{"compound": "SnPb3O4", "space_group": "I4mm", "system": "sheet, 3 layers", "method": "PBE0@PBE", "remark": "doubtful", "ionization energy [eV]": 3.97}
{"compound": "Ge4H", "system": "two-dimensional structure, with Br for the outermost H", "method": "hybrid DFT (HSE06)", "ionization energy [eV]": 5.83}
{"compound": "trigonal lithium niobate", "system": "(11-20) slab, 7.8 Å film", "method": "DFT (LDA)", "ionization energy [eV]": 7.37}
{"compound": "β-NaFeO2-type magnesium silicon nitride", "system": "(100) slab, 5.3 Å film", "method": "HSE06@PBE", "ionization energy [eV]": 5.71}
{"compound": "GaSb (gallium antimonide)", "system": "film with its surfaces parallel to the (110) planes, about 9 Å thick, with As for the outermost Sb", "method": "DFT (PBEsol)", "ionization energy [eV]": 4.75}
{"compound": "trigonal Cd2MgSeTe2", "space_group": "P3m1", "system": "(11-20) slab, 4.5 Å film", "method": "DFT (r2SCAN)", "ionization energy [eV]": 5.93}
{"compound": "cubic RbBr (rubidium bromide)", "space_group": "Pm-3m", "system": "(110) slab, 22.4 Å film", "method": "RPBE", "ionization energy [eV]": 5.11}
{"compound": "monoclinic ZrS2 (zirconium disulfide)", "space_group": "P21/c", "system": "(001) slab, 9.3 Å film", "lab value": "ZrS2 (P-3m1): ionisation energy 6.9 eV (single crystal, (001) face, photoemission threshold)", "method": "HSE06@PBE", "ionization energy [eV]": 5.86}
{"compound": "orthorhombic AlGa2As2Sb", "space_group": "Pmn21", "system": "(100) slab, 8.2 Å film", "method": "DFT (PBEsol)", "ionization energy [eV]": 4.96}
{"compound": "trigonal ordered Ga0.5Al0.5N", "space_group": "P3m1", "system": "(11-20) slab, 9.4 Å film", "method": "DFT (PBEsol)", "ionization energy [eV]": 5.87}
{"compound": "cubic NaPF6 (sodium hexafluorophosphate)", "space_group": "Fm-3m", "system": "(001) slab, 11.7 Å film", "method": "PBE+D3(BJ)", "ionization energy [eV]": 9.33}
{"compound": "rhombohedral ordered ZnS0.6Se0.4", "space_group": "R3m", "system": "(11-20) slab, 7.7 Å film", "method": "DFT (PBEsol)", "ionization energy [eV]": 5.98}
{"compound": "cubic strontium fluoride", "system": "(110) slab, 10.2 Å film", "lab value": "SrF2 (Fm-3m): ionisation energy 10.96 eV (printed as work function, counted from valence band top)", "method": "DFT (PBEsol)", "ionization energy [eV]": 6.48}
{"compound": "MoSeTe", "space_group": "P3m1", "system": "sheet, 2 layers", "method": "DFT (LDA)", "ionization energy [eV]": 4.46}
{"compound": "tetragonal Al2InAsSb2", "space_group": "I-4m2", "system": "(100) slab, 8.6 Å film", "method": "HSE06@PBE", "ionization energy [eV]": 5.00}
{"compound": "InBi2SbTe6", "system": "two-dimensional structure", "method": "HSE06@PBE", "remark": "doubtful", "ionization energy [eV]": 5.54}
{"compound": "trigonal KAlMo2O8 (potassium aluminum molybdate)", "space_group": "P-3m1", "system": "(10-10) slab, 9.7 Å film", "method": "DFT (r2SCAN)", "ionization energy [eV]": 6.54}
{"compound": "trigonal SiSSe", "space_group": "P3m1", "system": "two-dimensional structure, 1 layer", "method": "optB88-vdW", "remark": "doubtful", "ionization energy [eV]": 6.23}
{"compound": "tetragonal Bi2O2Te (bismuth oxytelluride)", "space_group": "I4/mmm", "system": "(100) slab, 3.9 Å film", "method": "DFT (LDA)", "ionization energy [eV]": 4.87}
{"compound": "monoclinic BiSbTe3", "space_group": "C2/m", "system": "two-dimensional structure, 2 layers", "method": "PBE+D3(BJ)", "ionization energy [eV]": 4.79}
{"compound": "CdI2-type hafnium diselenide", "system": "two-dimensional structure, 4 layers", "method": "DFT (LDA)", "ionization energy [eV]": 5.67}
{"compound": "monoclinic zinc tungstate", "system": "(010) slab, 11.6 Å film", "method": "DFT (PBEsol)", "ionization energy [eV]": 7.27}
{"compound": "monoclinic ordered Hf0.5Zr0.5O2", "space_group": "P21/m", "system": "(010) slab, 7.1 Å film", "method": "DFT (PBE)", "ionization energy [eV]": 6.02}
{"compound": "rhombohedral WSSe", "space_group": "R3m", "system": "two-dimensional structure, 1 layer", "method": "revPBE", "remark": "doubtful", "ionization energy [eV]": 4.90}
{"compound": "tetragonal AgAlTe2 (silver aluminum telluride)", "space_group": "I-42d", "system": "(110) slab, 6.6 Å film", "method": "DFT (LDA)", "ionization energy [eV]": 5.58}
{"compound": "trigonal PtS2 (platinum disulfide)", "space_group": "P-3m1", "system": "two-dimensional structure, 2 layers", "method": "r²SCAN+rVV10", "ionization energy [eV]": 5.77}
{"compound": "SnPtTeSSe2", "system": "sheet", "method": "DFT (r2SCAN)", "remark": "doubtful", "ionization energy [eV]": 5.64}
{"compound": "orthorhombic ordered Ge0.25Si0.75", "space_group": "Pmn21", "system": "(100) slab, 3.9 Å film, hydrogen-capped", "method": "HSE06@PBE", "ionization energy [eV]": 6.00}
{"compound": "tetragonal lead tin titanium oxide Pb2SnTiO6", "space_group": "I4/m", "system": "(100) slab, 8.5 Å film", "method": "LAK", "ionization energy [eV]": 6.15}
{"compound": "tetragonal AlGa2PAs2", "space_group": "I-4m2", "system": "(100) slab, 4.0 Å film", "method": "PBE+D3", "ionization energy [eV]": 5.41}
{"compound": "monoclinic Sc2InBN4", "space_group": "Cm", "system": "(010) slab, 3.4 Å film", "method": "DFT (r2SCAN)", "remark": "doubtful: the cells may differ in a second way, such as a distortion that only some of them made, so their differences needn't come from the stated change", "ionization energy [eV]": 5.15}
{"compound": "InAl2NP2", "space_group": "P3m1", "system": "(11-20) surface, 5.6 Å film", "method": "DFT (LDA)", "ionization energy [eV]": 5.21}